First-principles data

Formula  Space group  Case  experiment  Functional  Remark  Result
orthorhombic MnFe₆Pd  Pmm2, No. 25  -  -  DFT-PBEsol  -  cell volume per atom 11.6 Å^3/atom
orthorhombic hafnium germanate  Cmmm, No. 65  -  HfGeO4 (I41/a): volume 10.34 Å³/atom (diffraction)  LAK  -  cell volume per atom 11.1 Å^3/atom
tetragonal Hf₅Co₄Ge  P4/mmm, No. 123  -  -  PET-OMat-S (machine-learned potential)  -  formation energy per atom -0.38 eV per atom
hexagonal iron diboride  P6/mmm, No. 191  lattice parameters set to AlB₂ values  -  AM05  -  DOS near E_F (about ±0.2 eV) 0.728 states/eV per atom; ⟨v_F⟩ 2.956 10⁵ m/s; DOS spin polarization near E_F -2.25 %; maximum spin magnetic moment on a single atom 2.568 Bohr magnetons
cubic Sr₂UZnO₆  Fm3̄m, No. 225  -  -  SevenNet-l3i5 (machine-learned potential)  -  minimum optical phonon frequency ω_min at the Γ point (imaginary modes negative) -161.1 1/cm
InLiS  R-3m  -  -  PET-OMat-S (machine-learned potential)  -  cell volume per atom 25.2 Å^3/atom
trigonal HfVS₃Te  P3m1, No. 156  +3% isotropic strain within the (0001) plane  -  DFT-r2SCAN  -  magnetic moment per atom 0.20 Bohr magnetons per atom
cubic TaB₁₂  Fm3̄m, No. 225  -  -  BEEF-vdW  -  minimum optical phonon frequency ω_min at the Γ point (imaginary modes negative) 65.67 1/cm
Ti3TaC2N2  R-3m  +0.75% biaxial strain in the (10-10) plane  -  PET-OMAD-S (machine-learned potential)  -  E(ε) − E(0) 1.725 meV/atom; direction-averaged in-plane stress σ_ip (positive for tension) 3.739 GPa
Ge4SnS4Te  R3m  -  -  MACE-MPA-0 (machine-learned potential)  doubtful: it relaxed to a cell whose proportions differ from the given one's by over 8%  minimum optical phonon frequency ω_min at the Γ point (imaginary modes negative) 31.88 1/cm
monoclinic Cs₂SrSnGeTe₄  Cm, No. 8  -  -  SevenNet-0 (machine-learned potential)  -  minimum optical phonon frequency ω_min at the Γ point (imaginary modes negative) 22.14 1/cm
cubic Ru₃Si  Fm3̄m, No. 225  -  -  r²SCAN+rVV10  -  cell volume per atom 13.5 Å^3/atom
orthorhombic ordered Sn₀.₅Si₂.₅C  Pmm2, No. 25  -  -  sX-LDA  -  DOS near E_F (about ±0.2 eV) 0.235 states/eV per atom
HfScIr2  Fm-3m  -  -  MS-B86bl  -  DOS near E_F (about ±0.4 eV) 0.685 states/eV per atom
MnPd2Co3  C2/m  -  -  DFT-HSE06  -  computed electronic band gap 0.00 eV
hexagonal phosphorus trifluoride  P6₃, No. 173  under an applied pressure of 4 GPa  -  HSE06+D3(BJ)  -  computed electronic band gap 7.41 eV